B3LYP gives defect chalcopyrite zinc gallium selenide a computed least direct gap of 2.51 eV. When it is measured, the band gap is 2.2 eV (defect chalcopyrite, 298 K, approximate). r2SCAN0 gives orthorhombic strontium thiogallate (Fddd, No. 70) (structure from r2SCAN relaxation) a computed least direct gap of 4.92 eV. evGW0 predicts that rhombohedral perovskite cesium germanium bromide (geometry optimized at the r²SCAN+rVV10 level) has a computed least direct gap of 2.33 eV. HSE06+D3 gives empressite (AgTe) a computed least direct gap of 0.95 eV. When it is measured, the band gap is 0.73 eV (orthorhombic). r2SCANh gives rhombohedral bismuth triiodide (R-3, No. 148) a computed least direct gap of 3.33 eV. Experiment gives it a smallest direct gap of 1.96 eV (single crystal, spectroscopic ellipsometry). r2SCAN0 gives CsOH (Cmc21) a computed least direct gap of 6.67 eV. HSE06 gives orthorhombic calcium tantalum oxynitride (Pmc21, No. 26) (structure from r2SCAN relaxation) a computed least direct gap of 2.74 eV. Experiment gives CaTaO2N (perovskite, Pnma) a band gap of 2.4 eV. GGA-PBEsol predicts that hexagonal P4O10 (R3c) has a computed least direct gap of 5.86 eV. HSE06 predicts that monoclinic Ba3O13V4 (C2/c, No. 15) has a computed least direct gap of 4.74 eV. AM05 gives orthorhombic CsErSe3Zn (Cmcm, No. 63) (remark: 4f levels left out) a computed least direct gap of 2.15 eV. Measurements on it find an optical gap of 2.56 eV (for the face normal to the 10.9 Å axis, at an unstated temperature, by optical absorption, on a single crystal). PBE0 gives cubic rubidium borohydride (F-43m, No. 216) a computed least direct gap of 8.23 eV. G₀W₀@r2SCAN gives rhombohedral indium fluoride (R-3c, No. 167) (structure from r2SCAN relaxation) a computed least direct gap of 8.59 eV. Measurements on it find a band gap of 8.2 eV. LAK predicts that monoclinic lead metasilicate (P2/c, No. 13) has a computed least direct gap of 3.43 eV. HSE06+D3 gives BaGd2ZnO5 (Pnma) a computed least direct gap of 4.60 eV. r2SCAN0 gives defect chalcopyrite mercury indium selenide a computed least direct gap of 2.36 eV. Measurements on it find a band gap of 1.45 eV. r2SCAN+rVV10, corrected for spin-orbit coupling predicts that hexagonal BBi3O9Te (P63, No. 173) has a computed least direct gap of 2.91 eV. HSE06, corrected for spin-orbit coupling predicts that TlPbI3 (Cmcm) has a computed least direct gap of 2.08 eV. When TlPbI3 (Cmcm) is measured, the band gap is 2.3 eV. revPBE+D3 gives ferroelectric LiTaO3 (R3c) a computed least direct gap of 3.95 eV. In the lab, LiTaO3 (R3c) shows a smallest direct gap of 4.9 eV (298 K). HSE06 with spin-orbit coupling gives indium antimonide (geometry optimized at the r²SCAN+rVV10 level) a computed least direct gap of 0.10 eV. In the lab, it shows a band gap of 0.17 eV (sphalerite, 300 K, direct). an optimally tuned hybrid with spin-orbit coupling predicts that tetragonal InNaTe2 (I4/mcm, No. 140) (geometry optimized at the r²SCAN+rVV10 level) has a computed least direct gap of 1.80 eV. r2SCAN0 gives Na2CdGe2S6 (Cc) (on the r2SCAN structure) a computed least direct gap of 4.39 eV. B3LYP gives CuFeSe2 (P-42m) (on the r2SCAN structure) a computed least direct gap of 1.89 eV. HSEsol predicts that KCN (Pmmn) has a computed least direct gap of 7.07 eV. CAM-B3LYP predicts that monoclinic Al4BaSe7 (Pc, No. 7) (geometry optimized at the r²SCAN+rVV10 level) has a computed least direct gap of 6.21 eV.